crystal  symmetry  method  remark  E_form [eV atom⁻¹]  lab value
intermetallic ZrAl2  #227  PBEsol  -  -0.55  ZrAl2 (P63/mmc): formation enthalpy = -162 kJ/mol (Knudsen effusion)
intermetallic MnCoNi  #156  PBEsol  doubtful  0.04  -
AlB3As4  #187  PET-OMat-S+D3(BJ) (machine-learned potential)  -  0.75  -
hafnium molybdenum nitride (HfMoN2)  #156  AM05  -  -1.13  -
TaNbRu6  P4/mmm  PET-OMAD-S (machine-learned potential)  -  -0.16  -
indium gallium aluminum antimonide (In2GaAlSb4)  #6  PBEsol  -  -0.09  -
Hf2W2N5  C2/m  PET-OMat-S (machine-learned potential)  -  -1.00  -
Ga5AlSb6  P3m1  PBEsol  -  -0.12  -
IrPt3Al4  Pm  PET-OMat-S (machine-learned potential)  -  -0.88  -
Ca2YCP  P4/mmm  r2SCAN  -  -0.59  -
magnesium mercury zinc oxide (MgHgZn2O4)  #156  PBE  -  -1.39  -
aluminum gallium nitride (Al2GaN3)  #156  MACE-MPA-0 (machine-learned potential)  -  -1.15  -